Q: What does MACE-MPA-0 (machine-learned potential) give for C₄H₄I₂CdN₂ (#15) (remark: doubtful: it includes the strain energy of another functional's geometry)?
A: The formation energy from the elements is -0.1 eV per atom.

Q: What does GGA-PBEsol give for Mo₂CrNiN (#123)?
A: The formation energy from the elements is -0.2 eV per atom.

Task: estimate the r2SCAN meta-GGA result for Ag₂CdSnTe₄ (#121).
Answer: formation energy from the elements -0.3 eV per atom

Q: What does GGA-PBEsol give for AgMnI₄ (#5) (remark: not the ground state)?
A: The formation energy from the elements is -0.4 eV per atom.

Q: What does revTPSS give for RbFeCl₃ (#221) (remark: doubtful: it includes the strain energy of another functional's geometry)?
A: The formation energy from the elements is -1.2 eV per atom.

Q: What does GGA-PBEsol give for BaYCo₂O₅ (#123) (spin-polarized, FM) (remark: doubtful)?
A: The formation energy from the elements is -2.2 eV per atom.
In the lab, BaYCo2O5 (P4/mmm) shows a formation enthalpy of -2044 kJ/mol (with 5.018 oxygen atoms per formula unit, at 298 K, by solution calorimetry).

Q: What does r2SCAN-L give for Nb₃Cr (#123)?
A: The formation energy from the elements is 0.1 eV per atom.

Q: What does r2SCAN meta-GGA give for Ti4CrN5 (R-3m)?
A: The formation energy from the elements is -1.7 eV per atom.

Task: estimate the OFR2 result for Mo2Nb2CN (P3m1).
Answer: formation energy from the elements -0.5 eV per atom

Q: What does HSE06 hybrid DFT give for Rb2CdPb (Cmcm)?
A: The formation energy from the elements is -0.2 eV per atom.

Q: What does GGA-PBEsol give for ordered Hg₀.₄Zn₀.₆S (#160)?
A: The formation energy from the elements is -0.5 eV per atom.

Task: estimate the rev-vdW-DF2 result for Bi₄Zr₃O₁₂ (#139).
Answer: formation energy from the elements -2.3 eV per atom